First-principles data

## InBr3 (C2/m), gap: G0W0, wavelength: 230, thickness: 500
r²SCAN+rVV10 results
calculated Kane energy of the transition across the least direct gap: 1.48 eV

## Nb2PTe2 (P-3m1)
r²SCAN+rVV10 results
volume: 22.8 Å³ per atom

## F8Hg3O2Ta2 (P1)
r²SCAN+rVV10 results
density: 7.82 g/cm³
cohesive energy: 4.76 eV/atom

## F2Ga (Pmma)
r²SCAN+rVV10 results
volume: 14.1 Å³ per atom

## hafnium(IV) sulfide (HfS2) (Fd-3m)
r²SCAN+rVV10 results
formation energy: -1.80 eV per atom

## InPS4 (I-4)
HSE06 results
calculated least direct gap: 3.50 eV
observed: band gap 3.44 eV

## Li4RuH5 (I4/m)
r²SCAN results
plasma energy in r2SCAN: 3.56 eV
resistivity at 300 K of a square wire 8 nm wide in r2SCAN: 11.3 μΩ cm
phonon-limited resistivity at 77 K by Ziman's formula in r2SCAN: 1.23 μΩ cm
rise of the phonon-limited resistivity with temperature at 300 K in r2SCAN: 0.511 % per K
Drude lifetime of the electrons at 300 K in r2SCAN: 25.1 fs
ratio of the highest to the lowest resistivity by direction: 7.03

## double perovskite La2O6PtZn
Boltzmann equation in r²SCAN results
mean lattice thermal conductivity at 300 K by the Boltzmann equation in r2SCAN: 4.06 W/(m K)

## ordered Sn0.5Ge0.5I2 (P21/m)
rev-vdW-DF2 results
volume: 38.8 Å³ per atom

## MoTcCH (R3m)
r²SCAN results
magnetic moment: 0.00 μB per atom

## antimony orthophosphate (SbPO4) (Cm)
HSE06 results
formation energy: -1.93 eV per atom

## SiO2 (I-42d)
r²SCAN results
shear modulus: 32 GPa
Young's modulus: 68 GPa
observed: SiO2 (amorphous, fused quartz): shear modulus 31 GPa (293 K); SiO2 (amorphous, fused silica): Young's modulus 69 GPa (fiber)

## ordered Na0.5Li0.5S (P63/mmc)
r²SCAN, of the electrons alone, at long wavelengths results
birefringence: 0.318

## CF4MgZr2 (R-3m)
r²SCAN+rVV10 results
magnetic moment: 0.00 μB per atom

## barium dibromide (BaBr2) (Fm-3m), temperature: 300
Boltzmann equation in PET-MAD, on a structure that the potential relaxed and DFT didn't results
share of the lattice thermal conductivity that is tunnelling between modes at 300 K by the Boltzmann equation in a learned potential: 6 %
share of the heat-carrying phonons' scattering that is by four-phonon collisions at 300 K by the Boltzmann equation in a learned potential: 17 %
free path beyond which half of the heat is carried at 300 K by the Boltzmann equation in a learned potential: 9.3 nm

## SrGaGe (P3m1)
r²SCAN results
magnetic moment: 0.00 μB per atom

## I3LiNa (C2/m)
r²SCAN+rVV10 results
density: 4.10 g/cm³
energy above competing phases: 27 meV/atom
cohesive energy: 2.53 eV/atom

## H3Pd2Sr (Immm)
r²SCAN results
formation energy: -0.46 eV per atom

## Ge2Cl3F (Cm)
r²SCAN+rVV10 results
density: 2.91 g/cm³
energy above competing phases: 75 meV/atom
cohesive energy: 3.36 eV/atom

## LTON (LaTiO2N) (Ima2)
HSE06 results
calculated band gap: 2.26 eV

## Pt2S3Tl (P63mc)
r²SCAN+rVV10 results
static dielectric constant: 16.3

## Ca2GaNbO6 (R3), NM calculation
r²SCAN results
formation energy: -2.95 eV per atom

## KO3Tc (Pm-3m), wavelength: 633, thickness: 20
PBEsol results
least plasma energy over polarisations: 5.61 eV
width of the clear window above the lowest plasmon: 0.59 eV
reflectance at 633 nm: 64 %
plasmonic quality −ε1/ε2 at 633 nm: 2.09
lightness L*: 43
redness a*: 64

## Br6Cs2NePd (Fm-3m)
r²SCAN+rVV10 results
volume: 31.8 Å³ per atom

## TlBa2CaCu2O7 (P4/mmm)
r²SCAN+rVV10 results
magnetic moment: 0.00 μB per atom

## strontium nitride bromide (Sr2NBr) (R-3m)
r²SCAN+rVV10 results
density: 4.63 g/cm³
cohesive energy: 4.11 eV/atom

## HgSn5 (P6/mmm)
r²SCAN results
formation energy: 0.19 eV per atom

## K2Mo5S6V (Pm)
r²SCAN+rVV10 results
ratio of the highest to the middle plasma frequency: 10.9

## Sc2SrTe4 (P2/m)
r²SCAN+rVV10 results
hole mass in the heaviest direction: 1.53 mₑ
holes' distance to the next band at their edge: 0.12 eV
electrons' least distance to the next band, among the states near their edge: 0.75 eV
holes' least distance to the next band, among the states near their edge: 0.08 eV

## C2O2RbZr3 (P63/mmc)
r²SCAN results
formation energy: -1.89 eV per atom

## molybdic anhydride (MoO3) (Cc)
r²SCAN results
static dielectric constant: 19.7
observed: MoO3 (Pnma): static permittivity 18 (298 K, at 1-40 kHz)

## BaGeHfO6Sr (Pmmm)
HSE06 results
calculated least direct gap: 5.22 eV